Calculated properties

When As at the Bi position (AsBi) (next to 2 S and 4 Te) in Bi2SSb4Te8 in No. 1 (1 in 4) is calculated with revM06, the theoretical maximum gap around the Fermi energy is 1.893 eV and the theoretical HOMO-LUMO energy gap ΔEHL is 1.893 eV.
We ran DFT-PBEsol on Ba2Cu2Se5U in No. 12 and found that its theoretical maximum gap around the Fermi energy is 0.343 eV and its theoretical HOMO-LUMO energy gap ΔEHL is 0.000 eV.
We ran MS-PBEl on Ag3S2SbSe2 in No. 5 and found that its theoretical maximum gap around the Fermi energy is 0.728 eV and its theoretical HOMO-LUMO energy gap ΔEHL is 0.189 eV.
When S at the O position (SO) in BiCa2O6Sb in No. 148 (16.7% S) is calculated with DFT-HSE06, the theoretical maximum gap around the Fermi energy is 3.248 eV and the theoretical HOMO-LUMO energy gap ΔEHL is 3.248 eV.
When Bi2Sb4Se3Te6 in No. 156 is calculated with HSE06+D3(BJ), the theoretical maximum gap around the Fermi energy is 0.401 eV and the theoretical HOMO-LUMO energy gap ΔEHL is 0.401 eV.
When N substituting for O (site 2 of 4) in Na2BSO4F3 in P-1 (12.5% N) is calculated with HISS (remark: doubtful), the theoretical maximum gap around the Fermi energy is 4.319 eV.
When a neutral Pb-site vacancy (VPb) (site 2 of 2) in MgPb4S5 in No. 71 (30-atom cell) is calculated with DFT-HSE06, the theoretical maximum gap around the Fermi energy is 1.200 eV and the theoretical HOMO-LUMO energy gap ΔEHL is 0.000 eV.
We ran DFT-HSE06 on ordered Ba0.25Sr0.75ZrO3 in No. 6 and found that its theoretical maximum gap around the Fermi energy is 5.126 eV and its theoretical HOMO-LUMO energy gap ΔEHL is 5.126 eV.
We ran SCAN on a neutral Na interstitial in Na2Te3Mo3O16 in C2 (24-atom cell) and found that its theoretical maximum gap around the Fermi energy is 2.340 eV and its theoretical HOMO-LUMO energy gap ΔEHL is 0.515 eV. Experiment gives undoped Na2Te3Mo3O16 (C2) a band gap of 2.95 eV.
When a neutral Sc vacancy (site 1 of 4) in Sc4In2AlN7 in Cm (42-atom cell) is calculated with DFT-HSE06, the theoretical maximum gap around the Fermi energy is 1.804 eV, the theoretical HOMO-LUMO energy gap ΔEHL is 0.000 eV and the largest atomic spin magnetic moment is 0.611 μ_B.
When INa2O6Sc in No. 148 is calculated with HISS, the theoretical maximum gap around the Fermi energy is 5.686 eV and the theoretical HOMO-LUMO energy gap ΔEHL is 5.686 eV.
We ran HSE06+D3(BJ) on S3Ti in No. 11 and found that its theoretical maximum gap around the Fermi energy is 1.101 eV and its theoretical HOMO-LUMO energy gap ΔEHL is 1.101 eV. When it is measured, the optical gap is 1.0 eV (rounded literature value).
We ran DD-r2SCANH on S at the O position (SO) in BaCuIO6 in No. 149 (4.17% S) (remark: doubtful) and found that its theoretical maximum gap around the Fermi energy is 2.035 eV.
When La2NbO5 in No. 87 is calculated with DFT-HSE06, the theoretical maximum gap around the Fermi energy is 2.626 eV and the theoretical HOMO-LUMO energy gap ΔEHL is 2.626 eV.
We ran B1WC on As at the P position (AsP) (site 3 of 3) in Al2InP3 in No. 9 (1 in 24) and found that its theoretical maximum gap around the Fermi energy is 2.345 eV and its theoretical HOMO-LUMO energy gap ΔEHL is 2.345 eV.
We ran B3LYP on Sb at the Se position (SbSe) in CdO6Rb2Se2 in No. 166 (1 in 6) and found that its theoretical maximum gap around the Fermi energy is 2.862 eV, its theoretical HOMO-LUMO energy gap ΔEHL is 2.199 eV, its total magnetic moment per cell is 1 μ_B and its largest atomic spin magnetic moment is 0.182 μ_B. Experimentally, undoped CdO6Rb2Se2 (R-3m) has a band gap of 4.75 eV (powder, UV-vis diffuse reflectance).
We ran DFT-PBEsol on neutral interstitial Na (Na_i) in Ba2NaNi3O6 in No. 69 (24-atom cell) and found that its theoretical maximum gap around the Fermi energy is 1.075 eV and its theoretical HOMO-LUMO energy gap ΔEHL is 0.000 eV.
When Se substituting for S (site 2 of 2) in a sheet of W3MoS4Te4 (1 in 12) is calculated with DFT-HSE06, the theoretical maximum gap around the Fermi energy is 1.820 eV and the theoretical HOMO-LUMO energy gap ΔEHL is 1.820 eV.
We ran DFT-HSE06 on neutral Ga on the Al site (GaAl) in ordered Sc0.25Ga0.5Al0.25N in No. 38 (32-atom cell) and found that its theoretical maximum gap around the Fermi energy is 3.631 eV and its theoretical HOMO-LUMO energy gap ΔEHL is 3.631 eV.
When Al9Ga2InP6Sb6 in No. 1 (close pair) is calculated with DFT-PBEsol, the theoretical maximum gap around the Fermi energy is 0.374 eV and the theoretical HOMO-LUMO energy gap ΔEHL is 0.374 eV.
We ran DFT-HSE06 on stannite-type Cu2S4SnZn and found that its theoretical maximum gap around the Fermi energy is 1.207 eV and its theoretical HOMO-LUMO energy gap ΔEHL is 1.207 eV.
We ran BEEF-vdW on Hf3Sn2S3Se7 in P3m1 and found that its theoretical maximum gap around the Fermi energy is 0.653 eV and its theoretical HOMO-LUMO energy gap ΔEHL is 0.653 eV.
When Ga at the Hg position (GaHg) (site 1 of 2) in Cd3Hg2MgTe6 in No. 1 (1 in 4) is calculated with DFT-r2SCAN, the theoretical maximum gap around the Fermi energy is 0.358 eV and the theoretical HOMO-LUMO energy gap ΔEHL is 0.000 eV.
We ran DFT-HSE06 on GdBi2O4Cl in P4/mmm and found that its theoretical maximum gap around the Fermi energy is 2.318 eV, its theoretical HOMO-LUMO energy gap ΔEHL is 2.318 eV and its largest atomic spin magnetic moment is 6.841 μ_B. Experimentally, it has a band gap of 2.34 eV (powder, diffuse reflectance).
When As substituting for P (site 1 of 3) in In3Ga2P5 in C2 (1 in 15) is calculated with DD-RSH-CAM, the theoretical maximum gap around the Fermi energy is 1.723 eV and the theoretical HOMO-LUMO energy gap ΔEHL is 1.723 eV.
When AgAlS2 in No. 156 is calculated with DFT-HSE06, the theoretical maximum gap around the Fermi energy is 2.842 eV and the theoretical HOMO-LUMO energy gap ΔEHL is 2.842 eV. In experiments on AgAlS2 (I-42d), the band gap is 3.19 eV (the energy of the direct band-edge exciton, at 300 K, by thermoreflectance spectroscopy, on a single crystal).
We ran DFT-PBEsol on OSn in No. 19 and found that its theoretical maximum gap around the Fermi energy is 0.549 eV and its theoretical HOMO-LUMO energy gap ΔEHL is 0.549 eV. In the lab, OSn (P4/nmm) shows a band gap of 0.7 eV (indirect, approximate).
When neutral interstitial Ge (Ge_i) in Al2GeO4 in No. 40 (42-atom cell) is calculated with DFT-PBEsol (remark: doubtful), the theoretical maximum gap around the Fermi energy is 1.391 eV.
We ran DFT-HSE06 on Ge at the Sn position (GeSn) in Br6Pb2Sn in No. 166 (1 in 4) and found that its theoretical maximum gap around the Fermi energy is 2.897 eV and its theoretical HOMO-LUMO energy gap ΔEHL is 2.897 eV.
We ran DFT-r2SCAN on Ca at the Na position (CaNa) in AuNa2O2Rb in No. 58 (1 in 16) and found that its theoretical maximum gap around the Fermi energy is 2.452 eV and its theoretical HOMO-LUMO energy gap ΔEHL is 0.000 eV.
When a neutral Sr vacancy (next to 4 Br and 3 Cl) in SrClBr in Pm (24-atom cell) is calculated with RS-DDH (remark: doubtful), the theoretical maximum gap around the Fermi energy is 4.130 eV.
When a neutral H interstitial (H_i) in Ge2O8ScTa in No. 119 (24-atom cell) is calculated with HLE17, the theoretical maximum gap around the Fermi energy is 3.410 eV and the theoretical HOMO-LUMO energy gap ΔEHL is 0.182 eV.